Simulation summary

Within r²SCAN, HfTiMo2 in P2/m (at 1.5 GPa) is found to have a mean density of states in a window of roughly ±0.2 eV centred on E_F of 1.031 states/eV per atom.

TaReS4 in P-6m2 was studied in rev-vdW-DF2, where its ΔE_f equals -0.82 eV atom⁻¹.

Within GGA-PBEsol, KCuH3 in Pm-3m (remark: without LO-TO splitting) is found to have a highest phonon wavenumber at q = 0 (without LO–TO splitting) of 1006 1/cm.

Within GGA-PBE, La2YLuO6 in P3m1 (at 1.5 GPa) is found to have a cell parameter a of 3.785 Å, a c-axis length of 11.86 Å, a calculated density of 7.200 g/cm^3, a nearest-neighbor distance averaged over all atoms of 2.330 Å, a shortest Lu nearest-neighbour distance of 2.194 Å and a maximum first-shell bond length around lutetium of 2.236 Å.

Within HSE06@PBE, a nanosheet of HfPt2SSe5 (+1% uniaxial strain along a shortest lattice vector) is found to have a calculated minimum direct band gap of 1.845 eV.

KScSn2O6 in Pmm2 (+1.5% biaxial strain in the (010) plane) was studied in GGA-PBE, where its calculated minimum direct band gap equals 1.330 eV.

TaTiSiGe in Pm was studied in GGA-PBE, where its cell volume per atom equals 15.8 A^3/atom.

In the lab, Al0.5Ga0.5N (alloy, P63mc) shows an electronic permittivity of 4.4 (film, in the basal plane, infrared ellipsometry). AlGaN2 in P3m1 was studied in GGA-PBE, where its lowest ω_opt(Γ) (< 0 if imaginary) equals 116.7 1/cm, its mean high-frequency relative permittivity equals 5.176, its isotropically averaged refractive index n(λ → ∞) equals 2.275 and its Δn (n_e − n_o) equals 0.038.

GeSi3O8 in Immm was studied in PBE0@PBE, where its calculated minimum direct band gap equals 6.660 eV.

HfCoGa5 in P4/mmm (on the lattice of YCoGa5) was studied in r²SCAN, where its mean density of states in a window of roughly ±0.2 eV centred on E_F equals 0.375 states/eV per atom.

Within GGA-PBEsol, ordered Hf0.5Zr0.5O2 in P-4m2 (+3% uniaxial strain along [110]) is found to have a CBM effective mass of 0.80 m_0.

ordered Hf0.5Zr0.5Si in P2_1/m was studied in GGA-PBEsol, where its cell volume per atom equals 17.0 A^3/atom.

TiNbN2 in Pmm2 was studied in vdW-DF-cx, where its cell volume per atom equals 10.2 A^3/atom.

TaVN2 in P4/mmm was studied in SCAN (remark: doubtful), where its mean density of states in a window of roughly ±0.2 eV centred on E_F equals 0.670 states/eV per atom.

A sheet of CoVS2Br2 was studied in RPBE, where its maximum spin magnetic moment on a single atom equals 1.650 μ_B.

WMo2ReSe8 in Pmm2 (-2% biaxial strain in the (010) plane) was studied in optB88-vdW, where its mean density of states in a window of roughly ±0.4 eV centred on E_F equals 0.216 states/eV per atom, its total energy per atom referenced to zero strain equals 9.393 meV atom⁻¹ and its mean biaxial stress (tension positive) equals -3.770 GPa.

Within revTPSS, Au4In3Sn in Pmm2 (-3% biaxial strain in the (010) plane) (remark: doubtful: the k-mesh, or the interpolation on it, may be too coarse) is found to have a mean density of states in a window of roughly ±0.2 eV centred on E_F of 0.320 states/eV per atom.

SbBiNAs in R3m was studied in LDA, where its calculated E_g equals 0.00 eV.

Within RPBE, InGaAlAs3 in P3m1 is found to have a cell volume per atom of 26.3 A^3/atom.

Within GGA-PBEsol, Pb2CuO3 in Immm is found to have a cell volume per atom of 14.8 A^3/atom.

Within SevenNet-0 (machine-learned potential), BSbO4 in P3_121 is found to have a Voigt–Reuss–Hill shear modulus of 25.68 GPa, a VRH Young's modulus of 63.71 GPa, an elastic stiffness coefficient c11 of 59.45 GPa, an elastic stiffness coefficient c12 of 21.07 GPa, an elastic stiffness coefficient c13 of 24.45 GPa and an elastic stiffness coefficient c33 of 133.0 GPa.

ordered Ge0.75Si0.25 in P3m1 (+2.4% biaxial strain in the (0001) plane) was studied in AM05 (remark: without LO-TO splitting), where its highest phonon wavenumber at q = 0 (without LO–TO splitting) equals 369 1/cm.

Within GGA-PBEsol, Hf4AuCuAl6 in C2/m is found to have a ⟨d⟩ from the Cu site to its 6 NNs of 2.557 Å.

Experiment gives unstrained InP (cubic, F-43m) a density of 4.81 g/cm³ (300 K). zinc blende InP in F-43m (-2% biaxial strain in the (001) plane) was studied in GGA-PBE, where its calculated density equals 4.669 g/cm^3, its nearest-neighbor distance averaged over all atoms equals 2.564 Å, its shortest P nearest-neighbour distance equals 2.564 Å, its maximum first-shell bond length around phosphorus equals 2.564 Å and its strain along the (001) plane normal equals 2.070 %.

Within PBE+D3(BJ), Pb2HgS2Te in P3m1 is found to have a Voigt–Reuss–Hill shear modulus of 7.11 GPa, a VRH Young's modulus of 19.61 GPa, an elastic stiffness coefficient c11 of 63.64 GPa, an elastic stiffness coefficient c12 of 51.24 GPa, an elastic stiffness coefficient c13 of 7.17 GPa and an elastic stiffness coefficient c33 of 27.74 GPa.

In the lab, YbTe (Fm-3m) shows a volume of 32.31 Å³/atom (diffraction). Within GGA-PBE, rock salt YbTe (remark: doubtful) is found to have a cell volume per atom of 32.0 A^3/atom.

Within r2SCAN+rVV10, ordered Sn0.25Ge0.75Se in Cc is found to have a hole conductivity effective mass (directional harmonic mean) of 0.494 m_0.

Within optB88-vdW, Pb3ZrTi2O9 in Pm (remark: doubtful) is found to have a hole conductivity effective mass (directional harmonic mean) of 0.539 m_0.

Within GGA-PBE, Mo2MnSi in Fm-3m (remark: not the ground state) is found to have a magnetic moment per atom of 0.38 Bohr magnetons per atom.

KNbV2O8 in R-3 was studied in r²SCAN, where its magnetic moment per atom equals 0.00 Bohr magnetons per atom.

Within LDA, CuBiTe2 in P-4m2 is found to have a mean density of states in a window of roughly ±0.2 eV centred on E_F of 0.080 states/eV per atom.

CdZn5S6 in P3m1 (at 0.5 GPa) was studied in PBE+D3(BJ), where its hole conductivity effective mass (directional harmonic mean) equals 0.602 m_0.